compound	symmetry	method	total magnetic moment per atom [μB/atom]	measured
Rh-Co-Sn compound Rh2CoSn	I4/mmm, #139	PBE	0.6	saturation moment per atom = 0.61 μB